DFT results

KLaAu4O8 (I-4, #82), (001) biaxial strain, ε = +1% | PBEsol | atomic volume: 14.2 Å³ per atom
Mo6PtAl (Pm-3, #200), (110) biaxial strain, ε = +0.8% | PET-OMat-S (machine-learned potential) | atomic volume: 15.7 Å³ per atom
clausthalite (PbSe), -2% strain applied along the [111] axis | PBE | atomic volume: 29.9 Å³ per atom; vs experiment: unstrained PbSe (Fm-3m): volume 28.67 Å³/atom (298 K, diffraction)
InAl2P3 (Cmc21, #36) | PET-OMat-S (machine-learned potential) | atomic volume: 22.5 Å³ per atom
Cu3NbSe3S (R3m, #160), (11-20) biaxial strain, ε = -1% | PBE | atomic volume: 22.6 Å³ per atom
lonsdaleite (C) (P63/mmc), at 2 GPa | PBEsol | atomic volume: 5.6 Å³ per atom; vs experiment: C (P63/mmc) at ambient pressure: volume 5.56 Å³/atom (diffraction)
GeSiCSn (R3m, #160) | rev-vdW-DF2 | atomic volume: 17.7 Å³ per atom
Janus SnSSe (P3m1, #156) | PBE+D3(BJ) | atomic volume: 24.0 Å³ per atom
LiCaAlF6 (LiCAF) | PBEsol | atomic volume: 11.6 Å³ per atom; vs experiment: volume 11.57 Å³/atom (diffraction)
BiSb3Se3Te3 (R3m), +0.8% uniaxial strain along [100] | PET-MAD-S 1.6+D3(BJ) (machine-learned potential) | atomic volume: 30.4 Å³ per atom
MoTeSe (R3m), +2% biaxial strain in the (0001) plane | MACE-MPA-0+D3(BJ) (machine-learned potential) | atomic volume: 22.6 Å³ per atom
MnNiP2S6 (C2, #5) | rev-vdW-DF2 | atomic volume: 19.0 Å³ per atom
wurtzite CdSe (P63mc) | PBEsol | atomic volume: 28.0 Å³ per atom; vs experiment: volume 28.05 Å³/atom (diffraction)
WMoO6 (Pmma), Pmma order with 67% unlike pairs | PET-OMat-S (machine-learned potential) | atomic volume: 14.3 Å³ per atom
Mg2AsI (R3m), -1.5% uniaxial strain along [11-20] | SCAN | atomic volume: 31.5 Å³ per atom
Hg3Zn3SeTe5 (P3m1, #156), (0001) biaxial strain, ε = +1.5% | PBEsol | atomic volume: 30.7 Å³ per atom